DFT results

crystal & symmetry & case & functional & result & experiment \\
\hline
ZnIn2GeAs4 & I-42m & - & HSE06 with spin-orbit coupling where it matters, over all directions & electron band mass 0.05 m₀ & - \\
(211) Cu3Au-type LiAu3 surface & - & - & r2SCAN & surface energy 1.0 J/m2 & - \\
Ti6N5 & C2/m & - & r2SCAN & r2SCAN resistivity of a square wire of width 8 nm at 300 K, including any spin-orbit correction 52.4 uOhm cm; electron Drude lifetime τD at T = 300 K from r2SCAN, with spin–orbit correction if any 11.1 fs; ρph(77 K) from Ziman's formula (r2SCAN, with any SOC correction) 1.90 uOhm cm; Drude plasma energy at the r2SCAN level, with any correction for the spin-orbit interaction 3.41 eV; temperature coefficient of the phonon-limited resistivity at 300 K 0.481 % per K; r2SCAN electrical resistivity anisotropy ratio (max/min, including any SOC correction) 1.19 & - \\
La7Pb3O2 & Cmmm & - & r²SCAN+rVV10 & shear modulus G 32 GPa; modulus of elasticity 83 GPa & - \\
CsNa6Hg4 & P4/mmm & - & r2SCAN & compression modulus 11 GPa & - \\
(041) Mn2BeB2 surface & Cmmm & - & r2SCAN & workfunction 4.9 eV & - \\
Sn2Te3 & P-3m1 & - & linear response in r²SCAN & EPC constant λ calculated with r2SCAN 0.73 & - \\
TmBi2O4Cl & P4/mmm & - & BSE on r²SCAN & O K-edge XLD 1.06 Mb; BSE core-exciton binding energy of the first O K-edge peak -1.5 eV & - \\
CuMg2InSe4 & I-4 & - & r2SCAN & shear modulus G 20 GPa; modulus of elasticity 53 GPa & - \\
Fe5Ge2B & I4/mcm & double counting: fixed, kelvin: 600, wavelength: 633 & r²SCAN+DMFT at 600 K with a fixed double counting & paramagnetic gap from the DMFT optics calculation 0.0 eV; reflectance at a wavelength of 633 nm from dynamical mean-field theory 50 %; DMFT absorption coefficient at 633 nm 56.1 per μm; conductivity spectral weight from 0 to 0.5 eV in DMFT, normalised to its band-theory value 82 %; solar absorptance αs of the smooth metallic surface (DMFT) 46 %; visible light transmittance of a 10 nm metal film (DMFT) 31 % & - \\
V8O & P42/mnm & - & r²SCAN+rVV10 & formation enthalpy -0.6 eV/atom & - \\
YMoO3 & Pnma & - & r²SCAN+U & calculated energy band gap 3.2 eV & - \\
Pa2Pt & Fmmm & (130) surface & r2SCAN & surface energy 1.7 J/m2 & - \\
Ta2BS & P6_3/mmc & - & r2SCAN & D_calc 11.97 g/cm3; energy relative to the most stable decomposition products 20 meV atom⁻¹; E_coh 7.17 eV/atom; electronic density of states at the Fermi level N(EF) 0.28 per eV per atom & - \\
BSe & R-3m & - & HSE06 & calculated minimum direct band gap 3.94 eV & - \\
Sc2Mg2Rh & I4/mmm & - & phonons alone in r²SCAN, at 300 K & r2SCAN electron mean free path at 300 K, including any spin-orbit correction 10.3 nm; phonon-limited electrical resistivity at 300 K (r2SCAN, including any spin-orbit correction) 18.93 uOhm cm & - \\
orthorhombic CdP2 & - & - & HSE06 & calculated energy band gap 2.1 eV & CdP2 (phase not stated): band gap = 2.02 eV \\
(201) Ta2Cr2C3 surface & C2/m & - & r2SCAN & workfunction 3.9 eV & - \\
Mg5Ta3N8 & R-3m & wavelength: 633, thickness: 10 & r2SCAN & smallest principal plasma frequency ħω_p 2.70 eV; ratio of the second-largest to the largest principal plasma energy 1; transparency bandwidth above the lowest plasmon energy 0.25 eV; reflectance at 633 nm 17 %; quasi-static Q_LSPR (−ε1/ε2) at 633 nm 0.00; L* 53 & - \\
Ba3Ir2O9 & R-3c & - & HSE06 & calculated minimum direct band gap 2.35 eV & - \\
SmNiGa & P-62m & element: Ni & r²SCAN, harmonic & r2SCAN frequency of the lowest optical mode at Γ (negative values denote imaginary frequencies) 83 cm-1; maximum Γ-point phonon frequency ω_max (r²SCAN, no non-analytic term correction) 215 cm-1; softest cell-doubling zone-boundary phonon in r2SCAN (imaginary frequencies given as negative) 53 cm-1; largest imaginary phonon frequency (r2SCAN, given as negative, 0 if none) 0 cm-1; highest phonon frequency calculated with r2SCAN 221 cm-1; r²SCAN mean phonon frequency 125 cm-1 & - \\
MnSn4 & I4/mmm & - & r²SCAN+rVV10 & D_calc 7.03 g/cm3; energy relative to the most stable decomposition products 42 meV atom⁻¹; E_coh 3.45 eV/atom; electronic density of states at the Fermi level N(EF) 0.38 per eV per atom & - \\
ZnCoFe4O8 & R3m & - & r²SCAN+U & maximum magnetic moment on an individual atom 3.97 Bohr magnetons; μ0M 1.01 T; energetic preference for ferromagnetism over the lowest-lying alternative ordering -124 meV per magnetic atom & Co0.5Zn0.5Fe2O4 (alloy, Fd-3m): saturation moment per atom = 0.8286 μB (nanostructure, 4 K, VSM to 10 T) \\
Cu2ZnGeTe2S2 & C2 & - & HSE06 & atomic volume 23 Å³ per atom & - \\
Ag3Te2S & Cmcm & - & r²SCAN+rVV10 & total magnetic moment per atom 0.0 μB/atom & - \\
rock salt ScSe & - & - & r2SCAN & square root of the Fermi-surface average of v_F² 6.86 10⁵ m/s; plasma frequency ωp along a 6.03 eV; b-axis plasma frequency 6.03 eV; plasma energy along the c direction 6.03 eV & - \\
(01-12) A-La2O3 surface & - & - & r²SCAN+rVV10 & surface energy 1.1 J/m2 & - \\
Sc2GeTe4 & R-3m & - & r²SCANh & calculated energy band gap 1.4 eV & - \\
Dy2Hg3 & I4/mmm & - & r2SCAN & atomic volume 24 Å³ per atom & - \\
InAl2As3 & P3m1 & - & r²SCANh, of the electrons alone, at long wavelengths & refractive index anisotropy (Δn) 0.017; refractive index 2.963 & - \\
BaCaMgSb2 & Cmc2_1 & - & TASK & calculated energy band gap 1.2 eV & - \\
post-perovskite Fe2O3 & Cmcm & (011) surface & r²SCAN+U & surface energy 0.8 J/m2 & Fe2O3 (haematite, R-3c): mean surface energy = 1.357 J/m² (surface free energy in vacuo) \\